| compound | symmetry | case | functional | result | expt. |
|---|---|---|---|---|---|
| Na4TiP2O9 | Cmme | - | PBEsol | length of lattice vector a 7.018 Å; lattice parameter b 15.55 Å; c 7.607 Å | - |
| ordered Sc0.5In0.5N | P4/mmm | substitutional Cd on the In site, 1/8 substitution | PBEsol | length of lattice vector a 3.224 Å; c 4.602 Å; average nearest-neighbor distance at the 6-coordinate dopant site 2.339 Å; relative change in volume per atom 0.163 % | - |
| BiSbSeTe2 | P-1 | P substituting for Se, 1 in 6 | PBE | length of lattice vector a 4.288 Å; lattice parameter b 7.477 Å; c 10.67 Å; average nearest-neighbor distance at the 3-coordinate dopant site 2.698 Å; relative change in volume per atom -3.546 % | - |
| molybdenum disulfide (MoS2) | - | freestanding sheet, biaxially strained in-plane by +1.2% | PBEsol | length of lattice vector a 3.177 Å; geometric thickness (center to center of the outermost atoms) 3.094 Å | - |
| Heusler LuCu2In | Fm-3m | - | PBE | length of lattice vector a 6.572 Å; crystallographic density Dx 9.754 g/cm3; mean NN distance 2.846 Å; minimum atomic pair distance r_min 2.846 Å | a = 6.509 Å (MnCu2Al type) |
| tantalum selenide (Ta2Se) | P4/nmm | substitutional Te on the Se site, 1/8 substitution | r2SCAN+D3(BJ) | length of lattice vector a 3.377 Å; c 10.08 Å; average nearest-neighbor distance at the 5-coordinate dopant site 2.887 Å; relative change in volume per atom 2.212 % | - |
| NiSi2 | Fm-3m | In substituting for Si, 1 in 16 | PBE | length of lattice vector a 5.497 Å; average nearest-neighbor distance at the 4-coordinate dopant site 2.493 Å; relative change in volume per atom 2.926 % | - |
| TaRu2Al intermetallic | P4/mmm | - | PBE | length of lattice vector a 3.117 Å; c 6.095 Å | - |
| rubidium chromium fluoride (Rb2CrF6) | Fm-3m | - | PBEsol | length of lattice vector a 8.468 Å; crystallographic density Dx 3.685 g/cm3; mean NN distance 2.092 Å; average distance between Rb and its 12 nearest neighbours 3.008 Å | a = 8.51 Å (cubic) |
| nickel iron antimonide (NiFeSb) | R3m | - | r²SCAN | length of lattice vector a 4.084 Å; c 10.27 Å | - |
| alpha-cristobalite germanium dioxide | P41212 | - | PBEsol | length of lattice vector a 4.980 Å; c 7.185 Å; crystallographic density Dx 3.900 g/cm3; mean NN distance 1.753 Å; minimum atomic pair distance r_min 1.753 Å | a = 4.99, c = 7.06 Å (α-cristobalite type); GeO2 (phase not stated): density = 4.25 g/cm³ |
| hafnium molybdenum nitride (Hf3MoN4) | Pmn21 | - | LDA | length of lattice vector a 5.693 Å; lattice parameter b 5.970 Å; c 5.156 Å | - |
| TiVSiGe | Pmm2 | substitutional Ag on the Ti site (next to 4 Ge, 2 Si and 6 Ti), 1/8 substitution | r²SCAN | length of lattice vector a 2.838 Å; lattice parameter b 8.097 Å; c 5.089 Å; average nearest-neighbor distance at the 12-coordinate dopant site 2.812 Å; relative change in volume per atom 0.823 % | - |
| Zr3Si3N8 | R3 | - | PBEsol | length of lattice vector a 9.185 Å; c 6.699 Å | - |
| Cs2AgBiBr6 | P4/mmm | - | PBEsol | length of lattice vector a 5.613 Å; c 11.40 Å; crystallographic density Dx 4.910 g/cm3; mean NN distance 2.978 Å; average distance between Cs and its 17 nearest neighbours 4.190 Å | - |
| magnesium zinc oxide (Mg2ZnO3) | I4/mmm | substitutional Li on the Mg site, doped with 25% lithium and biaxially strained by +1.6% in the (001) plane | PBEsol | length of lattice vector a 3.044 Å; c 12.29 Å; average nearest-neighbor distance at the 6-coordinate dopant site 2.141 Å; relative change in volume per atom -1.883 % | - |
| Au3Cu5Sn8 intermetallic | P2/m | substitutional Ga on the Sn site (site 3 of 4), 6.25% Ga doping | r²SCAN | length of lattice vector a 5.216 Å; lattice parameter b 4.188 Å; c 14.59 Å; average nearest-neighbor distance at the 6-coordinate dopant site 2.685 Å; relative change in volume per atom -1.216 % | - |
| SnGeSi4 | P-1 | - | PBEsol | length of lattice vector a 6.904 Å; lattice parameter b 6.910 Å; c 6.920 Å | - |
| zirconium aluminum boride (ZrAlB4) | Pmmm | - | PBE | length of lattice vector a 3.112 Å; lattice parameter b 3.422 Å; c 5.323 Å | - |
| ScGe2SbTe5 | P3m1 | substitutional Hg on the Sb site, 1/4 substitution | rev-vdW-DF2 | length of lattice vector a 4.195 Å; c 17.14 Å; average nearest-neighbor distance at the 6-coordinate dopant site 3.131 Å; relative change in volume per atom -0.428 % | - |
| silica (SiO2) | I41/amd | - | r²SCAN | length of lattice vector a 3.488 Å; c 8.427 Å; crystallographic density Dx 3.892 g/cm3; mean NN distance 1.760 Å; minimum atomic pair distance r_min 1.760 Å | SiO2 (hexagonal quartz-like): density = 2.65 g/cm³ |
| barium cadmium fluoride (Ba3CdF8) | Pm | substitutional La on the Ba site (site 1 of 3), 1/6 substitution | PBEsol | length of lattice vector a 6.556 Å; lattice parameter b 3.960 Å; c 7.626 Å; average nearest-neighbor distance at the 9-coordinate dopant site 2.505 Å; relative change in volume per atom -0.089 % | - |
| hafnium palladium silicide (HfPdSi) | Pnma | - | r²SCAN | length of lattice vector a 6.564 Å; lattice parameter b 3.869 Å; c 7.554 Å; crystallographic density Dx 10.84 g/cm3; mean NN distance 2.561 Å; minimum atomic pair distance r_min 2.479 Å | a = 6.57, b = 3.874, c = 7.565 Å (diffraction, on the paper's own axes) |
| C49 hafnium disilicide | - | - | PBEsol | length of lattice vector a 3.654 Å; lattice parameter b 14.38 Å; c 3.636 Å | a = 3.677, b = 14.55, c = 3.649 Å (X-ray diffraction, on the paper's own axes) |